DFT results

According to GGA-PBE, Sc substituting for Y (site 2 of 2) in cubic Y2O3 (space group Ia-3) (1 in 16) has a calculated largest gap near E$_F$ of 4.105 eV and a calculated HOMO-LUMO energy gap ΔE$_{HL}$ of 4.105 eV. In experiments on undoped Y2O3 (Ia-3), the band gap is 5.5 eV.

According to TPSS, orthorhombic tin(II) sulfide (space group No. 62) has a calculated largest gap near E$_F$ of 0.964 eV and a calculated HOMO-LUMO energy gap ΔE$_{HL}$ of 0.964 eV. Experimentally, SnS (Pnma) has a band gap of 1.01 eV (powder, diffuse reflectance spectroscopy).

According to GGA-PBE, alpha-cristobalite silicon dioxide has a calculated largest gap near E$_F$ of 5.461 eV and a calculated HOMO-LUMO energy gap ΔE$_{HL}$ of 5.461 eV. Experiment gives SiO2 (phase not stated) a band gap of 9.0 eV (indirect).

According to PBE0@PBE, Al3NPAs (space group Imm2) has a calculated largest gap near E$_F$ of 1.833 eV and a calculated HOMO-LUMO energy gap ΔE$_{HL}$ of 1.833 eV.

At the r2SCAN0 level, monoclinic titanium orthosilicate (TiSiO$_4$) (space group No. 3) shows a calculated largest gap near E$_F$ of 6.705 eV and a calculated HOMO-LUMO energy gap ΔE$_{HL}$ of 6.705 eV.

At the HSE03 level, a neutral P antisite on the As site (P$_\text{As}$) (site 2 of 3) in a sheet of ordered SiAs$_{0.5}$P$_{0.5}$ (36-atom supercell) (remark: doubtful) shows a calculated largest gap near E$_F$ of 2.358 eV and a calculated HOMO-LUMO energy gap ΔE$_{HL}$ of 2.358 eV.

According to GGA-PBEsol, a neutral Mg interstitial in CaMgC4 (space group Cm) (24-atom cell) has a calculated largest gap near E$_F$ of 1.476 eV and a calculated HOMO-LUMO energy gap ΔE$_{HL}$ of 0.000 eV.

At the HSE level, Br substituting for S (site 3 of 4) in InGa3S4 (space group P3m1) (1 in 16) shows a calculated largest gap near E$_F$ of 1.242 eV and a calculated HOMO-LUMO energy gap ΔE$_{HL}$ of 0.000 eV.

According to B3LYP, tetragonal Ba$_2$CaMoO$_6$ (barium calcium molybdenum oxide) (space group No. 87) has a calculated largest gap near E$_F$ of 3.854 eV and a calculated HOMO-LUMO energy gap ΔE$_{HL}$ of 3.854 eV.

According to r²SCAN, a neutral Cu vacancy (V$_\text{Cu}$) in tetragonal CaCuF$_4$ (calcium copper fluoride) (space group No. 140) (24-atom supercell) (remark: doubtful: the moment doesn't fit the electron count, so bands are partly filled on this k-mesh) has a calculated largest gap near E$_F$ of 4.478 eV and a calculated HOMO-LUMO energy gap ΔE$_{HL}$ of 0.000 eV.

At the HSE06@PBE level, a neutral O vacancy (V$_\text{O}$) (site 2 of 3) in θ-aluminium oxide (space group No. 12) (30-atom supercell) shows a calculated largest gap near E$_F$ of 4.622 eV and a calculated HOMO-LUMO energy gap ΔE$_{HL}$ of 4.622 eV. Measurements on undoped Al2O3 (θ, C2/m) find a band gap of 7.4 eV.

At the HSE06@PBE level, trigonal ordered In$_{0.25}$Ga$_{0.75}$Se (space group No. 156) shows a calculated largest gap near E$_F$ of 1.237 eV and a calculated HOMO-LUMO energy gap ΔE$_{HL}$ of 1.237 eV.